Computed values

According to DFT-LDA, copper replacing palladium in intermetallic TiPdZn₂ [F4̄3m] (1 in 8) has a density of states within about 0.4 eV of the Fermi level of 0.445 states/eV per atom.
According to MACE-MPA-0 (machine-learned potential), ordered LaRuIrAs₀.₅P₁.₅ [C2] has an energy of formation of -0.96 eV per atom.
According to MS-PBEl, the (100) facet of barium silver oxide Ba₂AgO₄ [I4/mmm] (10.3 Å film) has a work function of 4.01 eV.
At the r2SCAN meta-GGA level, tantalum replacing indium in wurtzite indium monoarsenide [P6₃mc] (1 in 18) (remark: doubtful: the moment doesn't fit the electron count, so bands are partly filled on this k-mesh) shows a net spin moment of the cell of 1.75 μB and a largest spin moment on one atom of 0.955 μB.
At the DFT-LDA level, the (110) surface of SrAsH [P21/m] (15.8 Å film) shows an electron affinity of 3.15 eV.
At the rSCAN level, a neutral phosphorus antisite on the silicon site (site 1 of 2) in PdSi₃P₄ [I4̄2m] (32-atom cell, from the pure elements) (remark: doubtful: it includes the strain energy of another functional's geometry) shows a defect formation energy of 1.57 eV.
At the DFT (PBEsol) level, Ta substituting for Nb in cubic perovskite BaNbO3 [Pm-3m] (1 in 7) shows a density of states within about 0.4 eV of the Fermi level of 0.240 states/eV per atom.
According to r2SCAN meta-GGA, antimony replacing silver in rhodium silver fluoride RhAgF₆ [R3̄] (1 in 4) has a density of states within about 0.4 eV of the Fermi level of 0.408 states/eV per atom, a spin polarisation near the Fermi level of -69.85 %, a net spin moment of the cell of 6 μB and a largest spin moment on one atom of 0.707 μB.
At the r2SCAN meta-GGA level, Cd substituting for V in CaV2O4 [Cmcm] (1 in 12) shows a substitution energy of 3.02 eV.
At the vdW-DF2 level, a two-dimensional structure of vanadium molybdenum sulfide V₂MoS₆ [C2/m] (1 layer) shows a density of states within about 0.2 eV of the Fermi level of 0.423 states/eV per atom.
At the r2SCAN+D3(BJ)-ATM level, PtAu [P4/nmm] shows a density of states within about 0.4 eV of the Fermi level of 0.797 states/eV per atom.
At the DFT-LDA level, a two-dimensional structure of ordered GaTe₀.₅S₀.₅ (remark: doubtful) shows a hole mass (harmonic mean over directions) of 0.208 m_e.
At the DFT (PBEsol) level, a neutral indium vacancy defect in intermetallic Mg₃Pd₄In₂ [P3̄m1] (36-atom cell) shows a density of states within about 0.4 eV of the Fermi level of 0.362 states/eV per atom.
According to DFT (PBEsol), Ni substituting for Pd in NbPdSi [Pnma] (1 in 8) has a substitution energy of 0.05 eV.
At the PET-OMat-S (machine-learned potential) level, lutetium replacing barium in orthorhombic barium metatitanate (1 in 8) shows a substitution energy of -0.41 eV.
Measurements on TiSe2 (P-3m1) find a volume of 21.80 Å³/atom (diffraction). According to rev-vdW-DF2, titanium(IV) selenide (TiSe₂) [P3̄c1] has a volume of 21.4 Å³ per atom.
According to r2SCAN meta-GGA, a neutral silicon vacancy defect (site 4 of 5) in GeSi₁₁ [P31m] (36-atom cell) has a mean outward shift of the defect site's first shell of neighbours of -0.092 Å and a largest shift of a host atom of 0.230 Å.
According to HSE12s, the (001) surface of HfRhAs [Pnma] (11.3 Å film) (remark: doubtful: it includes the strain energy of another functional's geometry) has a surface energy of 2.33 J/m².
At the r2SCAN meta-GGA level, a neutral rhodium antisite on the zinc site in intermetallic CaRhZn [C2/m] (36-atom cell) shows a mean outward shift of the defect site's first shell of neighbours of 0.028 Å and a largest shift of a host atom of 0.084 Å.
At the GAM level, a neutral titanium vacancy defect in barium titanium oxide Ba₃Ti₂O₆ [I4/mmm] (44-atom cell) shows a density of states within about 0.4 eV of the Fermi level of 0.329 states/eV per atom.
According to SCAN+rVV10, MgIrGe [P4/nmm] has a density of states within about 0.2 eV of the Fermi level of 0.399 states/eV per atom.
According to SCAN+rVV10, the cobalt aluminum silicide Co₂AlSi [P4/mmm] (remark: doubtful: it includes the strain energy of another functional's geometry) has an energy of formation of -0.60 eV per atom.
According to rVV10, a two-dimensional structure of lithium palladium iodide Li₂PdI₆ [P3̄1m] (1 layer) has an ionization potential of 6.15 eV.
At the vdW-DF-cx level, a neutral Al vacancy (site 3 of 3) in Al3B5N5P3 [Cm] (32-atom cell, from the pure elements) (remark: doubtful: it includes the strain energy of another functional's geometry) shows a defect formation energy of 5.37 eV.